InGa2As3 [Pm], Pm order with 44% unlike pairs; r2SCAN; E_rel (reference: Pm ordering, 50% unlike pairs): -2.048 meV/atom
RbMg4ScAs4 [P2/m], +3% biaxial strain in the (001) plane, other dimensions held; PBEsol (remark: doubtful); electron effective mass m*: 0.43 m_0
Pt4Se3S3Te2, 2D sheet; r2SCAN; calculated min. direct gap: 0.692 eV
α-gallium nitride; GFN1-xTB (tight binding); bulk modulus B: 98 GPa; vs experimental value: bulk modulus = 187 GPa (wurtzite, bulk material, high-pressure X-ray diffraction)
orthorhombic Al4YN5 [Immm]; PET-OMAD-S (machine-learned potential); volume per atom: 9.7 Å^3/atom
hexagonal Zn3YPAs2 [P-6m2], +2.25% biaxial strain in the (11-20) plane, other dimensions held; LDA; average distance from each atom to its closest neighbor: 2.404 Å; shortest Zn–X distance (X in the first shell): 2.306 Å; longest Zn–X distance (X = first-shell neighbor): 2.635 Å
trigonal PtNi [P-3m1]; LAK (remark: doubtful); formation enthalpy: -0.10 eV atom⁻¹; vs experimental value: PtNi (P4/mmm): formation enthalpy = -19 kJ/mol (298 K, calorimetry)
Sn2HfSe6, 2D sheet, +1.5% biaxial strain in its plane; PBEsol; electron affinity χ: 5.64 eV
monoclinic Sn3Ge3N8 [C2]; HSE06@PBE; calculated bandgap: 1.81 eV
cubic AlYS3 [Pm-3m], at 2.5 GPa; PBEsol (remark: doubtful); D(E) averaged from about 0.2 eV below to about 0.2 eV above E_F: 0.119 states/eV per atom
monoclinic In5Sb2As3 [C2]; PBEsol; volume per atom: 30.6 Å^3/atom
rhombohedral Ni2PdCo [R3m]; MACE-MPA-0 (machine-learned potential); Hill-averaged shear modulus G_H: 91.45 GPa; Young's modulus (Voigt–Reuss–Hill average): 237.9 GPa; c11: 340.9 GPa; c12: 147.9 GPa; c13: 114.2 GPa; c33: 356.0 GPa
monoclinic GeSi2N4 [Cc], -2.4% uniaxial strain along [010]; PBE; longest Si–X distance (X = first-shell neighbor): 1.784 Å; mean transverse strain ε_trans: 0.624 %
alpha-silicon nitride; PBE (remark: doubtful); hole conductivity effective mass (directional harmonic mean): 1.418 m_0
monoclinic Ni2GeSi [P2_1/m]; PBEsol; formation enthalpy: -0.48 eV atom⁻¹
monoclinic SnCrO4 [P2_1/c]; PBE+U; formation enthalpy: -1.70 eV atom⁻¹
Co2Cu [I4/mcm]; EAM (force field) (remark: without LO-TO splitting); top zone-centre optical mode: 391 cm-1
Mg2CdZnO4 [P3m1], -1% biaxial strain in the (11-20) plane; HSE06@PBE; calculated bandgap: 2.41 eV
trigonal zinc germanium nitride (ZnGeN2) [P3m1]; PBE (remark: without LO-TO splitting); top zone-centre optical mode: 742 cm-1; vs experimental value: ZnGeN2 (Pna21): highest zone-centre phonon = 785.9 cm⁻¹ (single crystal, polarized micro-Raman)
orthorhombic Sn2HfSr3O9 [Cmmm]; r2SCAN; electron effective mass m*: 0.32 m_0
trigonal Mo2S2SeTe [P3m1], -3% biaxial strain in the (0001) plane; GW (G₀W₀@PBE); calculated bandgap: 0.92 eV
Ti3NbCo8 [R3m]; MACE-MPA-0 (machine-learned potential); bulk modulus B: 195 GPa
cubic strontium nickel molybdate (Sr2NiMoO6) [Fm-3m], -2% biaxial strain in the (001) plane; PBEsol; volume per atom: 11.7 Å^3/atom; vs experimental value: unstrained Sr2NiMoO6 (I4/m): volume = 12.16 Å³/atom (diffraction)
tetragonal Co3Cu [P4/mmm]; PBEsol; speed of sound (longitudinal, polycrystalline): 5.993 km s⁻¹; polycrystalline transverse sound velocity: 3.103 km s⁻¹; θ_D from the mean sound velocity: 470.4 K
Ga5As4Sb [Cm]; GFN1-xTB (tight binding); bulk modulus B: 56 GPa
trigonal Ga3PAs2 [P3m1], -1.5% biaxial strain in the (0001) plane; r2SCAN; calculated bandgap: 1.16 eV
Si2GeSn [P-4m2], +0.5% biaxial strain in the (110) plane; PBEsol; lowest zone-centre optic mode frequency (negative when imaginary): 71.74 cm-1
trigonal MgPb2S2Se [P-3m1], +2% biaxial strain in the (0001) plane; PBEsol; lowest zone-centre optic mode frequency (negative when imaginary): 49.41 cm-1
pirquitasite (silver zinc tin sulfide) [I-4]; r2SCAN; ρ: 4.779 g/cm^3; average distance from each atom to its closest neighbor: 2.402 Å; unit-cell parameter a: 5.813 Å; c: 10.86 Å; Ag-site bond length averaged over the 4 nearest neighbours: 2.555 Å; vs experimental value: density = 4.822 g/cm³ (pirquitasite, X-ray density, natural mineral), a = 5.786, c = 10.829 Å (pirquitasite, X-ray diffraction)
Ga6Te2Se3S [Cm]; r²SCAN+rVV10 (remark: doubtful: it includes the strain energy of another functional's geometry); formation enthalpy: -0.58 eV atom⁻¹
Y2Ge2Te5 [P3m1], P3m1 order with 36% unlike pairs; PET-MAD-S 1.6 (machine-learned potential) (remark: doubtful: it includes the strain energy of another functional's geometry); formation enthalpy: -0.88 eV atom⁻¹
Pd3Fe [C2/m]; PBE; D(E) averaged from about 0.2 eV below to about 0.2 eV above E_F: 0.952 states/eV per atom; average v_F: 3.243 10⁵ m/s; spin polarization near the Fermi level: -63.96 %; maximum spin magnetic moment on a single atom: 3.198 Bohr magnetons; vs experimental value: Pd3Fe (ordered AuCu3 type, Pm-3m): ordered moment = 2.73 μB (for Fe)